Computed values

- MnGa4 (Im-3m), at 4 GPa: LDA+SOC theoretical band-gap energy 0.0 eV [measured: MnGa4 (Im-3m) at ambient pressure: band gap 0 eV (a metal, no gap)]
- monoclinic Hg2Ga2S3Se (Cm): MS-B86bl theoretical band-gap energy 0.0 eV
- tetragonal NbRe4 (I4/mmm): HSE06 theoretical band-gap energy 0.0 eV
- cubic NiGaAs (F-43m): PBEsol theoretical band-gap energy 0.0 eV
- cubic Ca3AsBr3 (Pm-3m): HSE06 theoretical band-gap energy 2.5 eV
- tetragonal K2CdSiSe4 (I-42m): DD-RSH-CAM theoretical band-gap energy 4.0 eV
- orthorhombic AgGaSeTe (I2_12_12_1), in the AgInSeTe lattice: HSE06 theoretical band-gap energy 1.0 eV
- AgCuHgGeSe4 (I-4), +1% biaxial strain in the (100) plane, other dimensions held: HISS theoretical band-gap energy 0.9 eV
- orthorhombic HgScAu2Si2 (Amm2): rMS-RPBEl theoretical band-gap energy 0.0 eV
- KLi2SbS4 (I-42m): HSE06 theoretical band-gap energy 3.3 eV
- Cs2ThI2Br4 (C2/m): LC-ωPBE theoretical band-gap energy 9.8 eV
- monoclinic GaAl3N4 (C2/m), -1% (001) biaxial strain: M08-SO theoretical band-gap energy 7.9 eV [measured: Al0.75Ga0.25N (alloy, wurtzite, P63mc): band gap 5.25 eV (film, 300 K, deep-UV photoluminescence)]